{"formula": "Ga₂Al₃BN₆", "sg": "P3m1", "xc": "PBE", "atomic volume [Å3/atom]": 10}
{"formula": "vacancy-ordered double perovskite cesium hexachlorostannate", "case": "-2% (110) biaxial strain", "lab value": "unstrained Cs2SnCl6 (Fm-3m): volume = 30.77 Å³/atom (diffraction)", "xc": "PET-OMAD-S (machine-learned potential)", "atomic volume [Å3/atom]": 30}
{"formula": "CrB-type calcium monosilicide", "sg": "Cmcm", "lab value": "volume = 24.22 Å³/atom (diffraction)", "xc": "PBE", "atomic volume [Å3/atom]": 24}
{"formula": "MnS2", "sg": "Pnnm", "lab value": "MnS2 (Pa-3): volume = 18.76 Å³/atom (diffraction)", "xc": "rev-vdW-DF2", "remark": "not the ground state", "atomic volume [Å3/atom]": 14}
{"formula": "NbTi₃Si₈", "sg": "Pmm2", "case": "under uniaxial strain of -1% in the [100] direction", "xc": "PBEsol", "atomic volume [Å3/atom]": 14}
{"formula": "zinc blende SiGe", "sg": "F4̄3m", "case": "+0.8% (110) biaxial strain", "xc": "PET-MAD-S 1.6 (machine-learned potential)", "atomic volume [Å3/atom]": 22}
{"formula": "Zn2HfSiO6", "sg": "R3", "xc": "PBE", "atomic volume [Å3/atom]": 11}
{"formula": "413 MAX phase Ti₄AlN₃", "lab value": "volume = 11.33 Å³/atom (diffraction)", "xc": "r²SCAN", "atomic volume [Å3/atom]": 11}
{"formula": "antiperovskite Mn₃GaC", "lab value": "volume = 11.83 Å³/atom (diffraction)", "xc": "PBE", "atomic volume [Å3/atom]": 11}
{"formula": "Zn₃Ga₂O₆", "sg": "R3m", "case": "+1% (0001) biaxial strain", "xc": "MACE-MPA-0 (machine-learned potential)", "atomic volume [Å3/atom]": 12}
{"formula": "In₄N₃Cl₃", "sg": "Cm", "xc": "PET-MAD-S 1.6+D3(BJ) (machine-learned potential)", "atomic volume [Å3/atom]": 20}
{"formula": "CaSrTi₂O₆", "sg": "Amm2", "case": "-2% (001) biaxial strain", "xc": "LDA", "atomic volume [Å3/atom]": 11}
{"formula": "ReFeCoNi", "sg": "Pmmm", "xc": "SevenNet-0 (machine-learned potential)", "remark": "not the ground state", "atomic volume [Å3/atom]": 12}
{"formula": "KLaFeTaO₆", "sg": "F4̄3m", "xc": "r²SCAN", "atomic volume [Å3/atom]": 13}
{"formula": "BaSrTi2O6", "sg": "Cm", "case": "-1% uniaxial strain along [010]", "xc": "SevenNet-0+D3(BJ) (machine-learned potential)", "atomic volume [Å3/atom]": 13}
{"formula": "Zn3P2", "sg": "Pn-3m", "lab value": "Zn3P2 (P42/nmc): volume = 18.59 Å³/atom (diffraction)", "xc": "PBEsol", "atomic volume [Å3/atom]": 18}